crystal & space group & case & method & result & measured \\
\hline
C$_{10}$H$_{10}$O$_{4}$S$_{2}$ & P$\bar{1}$, #2 & at 4 GPa & r2SCAN+D3(BJ) & computed E$_{g}$ (direct) 3.191 eV & - \\
PbSn$_{4}$HgSe$_{6}$ & P2/m, #10 & +2% biaxial strain in the (010) plane & WC & computed band gap 0.00 eV & - \\
La$_{2}$NiCdO$_{6}$ & R$\bar{3}$, #148 & - & r²SCAN & cell volume per atom 12.7 Å^3/atom & - \\
TaPt$_{3}$ & Pm$\bar{3}$m, #221 & -2% biaxial strain in the (110) plane & GGA-PBEsol & cell volume per atom 15.3 Å^3/atom & unstrained TaPt3 (Pmmn): volume 15.39 Å³/atom (diffraction) \\
Hf$_{6}$CoGa$_{2}$ & P$\bar{6}$2m, #189 & - & r²SCAN & DOS near E$_{F}$ (about ±0.2 eV) 1.004 states/eV per atom & - \\
MnCuZn$_{6}$ & P4/mmm, #123 & +1% biaxial strain in the (001) plane & DFT-LDA & net spin moment 0.36 μ_B/atom & - \\
S (sulfur) & I4/mmm, #139 & - & HSE06+D3(BJ) & DOS near E$_{F}$ (about ±0.2 eV) 0.244 states/eV per atom; ⟨v$_{F}$⟩ 11.53 10⁵ m/s & - \\
Al3B3P4As2 & P3m1 & - & HISS & computed E$_{g}$ (direct) 1.893 eV; directionally averaged hole effective mass (harmonic mean) 0.344 m_e & - \\
LiSnNO & Pmmn & - & GGA-PBEsol & cell volume per atom 10.7 Å^3/atom & - \\
Cl (chlorine) & Cmce, #64 & - & rev-vdW-DF2 & computed band gap 2.09 eV & - \\
Sn$_{2}$HgS$_{3}$ & I4/mmm, #139 & - & r2SCAN+rVV10 & bulk modulus B$_{0}$ 65 GPa & - \\
Y$_{3}$ScO$_{6}$ & R3, #146 & -1.6% uniaxial strain along [0001] & GGA-PBEsol & total energy per atom referenced to zero strain 1.539 meV atom⁻¹; applied uniaxial stress (σ > 0 for tension) -2.268 GPa & - \\